formula & space group & case & theory & remark & heat of formation [eV atom⁻¹] & measured \\
\hline
hexagonal La₂O₂S & - & - & PBEsol & - & -3.23 & formation enthalpy -1724 kJ/mol (powder, average of compiled experimental values) \\
Ga₂Al₃P₂As₃ & Cm & - & PBE & - & -0.47 & - \\
Sn2GeTeSe5 & - & sheet & r2SCAN & - & -0.24 & - \\
TiBiAlRuO₆ & R3 & - & optB88-vdW & doubtful: it includes the strain energy of another functional's geometry & -2.24 & - \\
TiSnS4 & P2/m & sheet, 1 layer & PET-MAD-S 1.6 (machine-learned potential) & doubtful: it includes the strain energy of another functional's geometry & -0.97 & - \\
GeTiO3 & R-3 & - & SevenNet-0 (machine-learned potential) & - & -2.32 & - \\
Sc₂InN₃ & Immm & - & PET-OMat-S (machine-learned potential) & - & -1.19 & - \\
Y₃Ga₂InN₆ & Cm & - & PBEsol & - & -0.92 & - \\
CdI2-type VTe₂ & - & 2D sheet, 1-layer & MACE-MPA-0 (machine-learned potential) & doubtful: it includes the strain energy of another functional's geometry & -0.34 & - \\
CoNiSi₄ & P4/mmm & - & PBE & - & -0.44 & - \\
Na₅Li₃F₈ & I4/mmm & - & PBEsol & - & -2.77 & - \\
Y3BiCl12 & Im-3m & - & PET-MAD-S 1.6 (machine-learned potential) & - & -2.19 & - \\